Computed values

Ga3AlSb3As (Cm) by TASK => hole mass (harmonic mean over directions) 0.119 m_e
AgAl2S3I (Cm), lattice fixed to that of AgGa2S3I by hybrid DFT (HSE06) (remark: without LO-TO splitting) => highest zone-center phonon 462 cm-1
stannite Cu2HgSnSe4 by SG4 => volume 24.1 Å³/atom [expt.: volume = 24.25 Å³/atom (diffraction)]
CaNiPN (P4/nmm) by DFT (PBEsol) => bulk modulus 131 GPa
ZnCl2 (P42/nmc) by r²SCAN+D3(BJ) => volume 23.8 Å³/atom [expt.: ZnCl2 (P21/c): volume = 25.33 Å³/atom (diffraction)]
TiSnPtS6 (P3m1), [1-100]–[11-20] shear strain: +3.6% by r²SCAN+D3(BJ) => mean distance to the nearest neighbour 2.440 Å, shortest distance from S to its first shell of neighbours 2.375 Å, longest distance from S to its first shell of neighbours 2.559 Å
TiTaVRh (F-43m) by PET-OMAD-S (machine-learned potential) => lowest optical phonon at the zone centre (negative if imaginary) 164.4 cm⁻¹
ordered Mg0.8Zn0.2O (I4/m), (100) biaxial strain, ε_∥ = +1.5%, ε_⊥ = 0 by PET-MAD-S 1.6 (machine-learned potential) => energy relative to the unstrained cell 4.983 meV/atom, mean in-plane stress, positive in tension 5.494 GPa
Ge4S5O3 (P1) by DFT (PBEsol) => formation energy -0.75 eV/atom
NbCoMo4 (Cmm2), (001) biaxial strain, ε_∥ = +2.4%, ε_⊥ = 0 by rVV10 => density of states within about 0.2 eV of the Fermi level 0.816 states/eV per atom
CuH2N (P-421m) by r²SCAN+rVV10 (remark: doubtful: it includes the strain energy of another functional's geometry) => formation energy 0.14 eV/atom
SbNbO4 (Cmc2_1), (001) biaxial strain, ε_∥ = +1.6%, ε_⊥ = 0 by hybrid DFT (HSE06) (remark: without LO-TO splitting) => highest zone-center phonon 893 cm-1